Calculated properties

| compound | space group | system | functional | remark | result | expt. |
|---|---|---|---|---|---|---|
| tetragonal Ir2DySi2 | I4/mmm | (100)-oriented surface, 8.1 Å slab | DFT-PBEsol | - | magnetic moment 0.93 μB/atom | - |
| rhombohedral GaNiF6 | R-3 | (10-10)-oriented surface, 7.1 Å slab | BEEF-vdW | - | electron affinity 9.04 eV | - |
| tetragonal NbZrN | P4/nmm | - | DFT-PBEsol | - | formation energy -1.25 eV/atom | - |
| rhombohedral AgMgCl3 | R-3 | - | DFT-HSE06 | - | formation energy -1.44 eV/atom | - |
| half-Heusler MgCuSb | F-43m | Ag substituting for Mg, 12.5% Ag | DFT (LDA) | - | density of states within about 0.4 eV of the Fermi level 0.189 states/eV per atom | - |
| triclinic AlIn6Sb7 | P1 | neutral In vacancy (site 2 of 6), 28-atom simulation cell | optB88-vdW | - | calculated gap between filled and empty levels 0.000 eV | - |
| GaAlN2 | P4/nmm | neutral H interstitial, 32-atom cell | DFT-HSE06 | - | calculated widest gap near the Fermi level 2.848 eV; calculated gap between filled and empty levels 0.000 eV | - |
| ZrIn3 | I4/mmm | neutral H interstitial, 36-atom cell | DFT-PBEsol | - | density of states within about 0.4 eV of the Fermi level 0.347 states/eV per atom | - |
| orthorhombic V2Zn3O8 | Cmce | Bi incorporated on the vanadium sublattice, 1 in every 4 substituted | DFT-HSE06 | - | calculated widest gap near the Fermi level 2.747 eV; calculated gap between filled and empty levels 2.747 eV | undoped V2Zn3O8 (Cmce): band gap = 2.96 eV (powder, UV-vis absorption edge with integrating sphere) |
| monoclinic Sn5PbTe6 | C2/m | - | DFT-r2SCAN | doubtful: the k-mesh, or the interpolation on it, may be too coarse | lattice constant a 7.844 Å; lattice constant b 13.57 Å; lattice constant c 7.892 Å | - |
| Y3ScIn4N8 | Cm | Cd substituting for In (site 3 of 4), 1 in 8 | DFT-r2SCAN | - | net spin moment of the cell 0.938 μB; largest spin moment on one atom 0.150 μB | - |
| orthorhombic Pd2MgAs | Pnma | (001)-oriented surface, 8.4 Å slab | DFT-r2SCAN | - | surface energy 0.99 J/m2 | - |
| MnAl5 | P-62m | neutral O interstitial, 36-atom cell | BEEF-vdW | doubtful: the moment doesn't fit the electron count, so bands are partly filled on this k-mesh | net spin moment of the cell 0.741 μB; largest spin moment on one atom 1.198 μB | - |
| MoNiP | Pnma | - | DFT-HSE06 | doubtful: it includes the strain energy of another functional's geometry | formation energy -0.57 eV/atom | - |
| Ta3Mo | C2/m | (100) surface, 9.2 Å film | PET-MAD-S 1.6 (machine-learned potential) | - | surface energy 2.72 J/m2 | - |
| orthorhombic Hg2CdSeTe2 | Imm2 | (100)-oriented surface, 6.8 Å slab | r2SCAN+D3(BJ)+SOC | doubtful: it includes the strain energy of another functional's geometry | surface energy 0.34 J/m2 | - |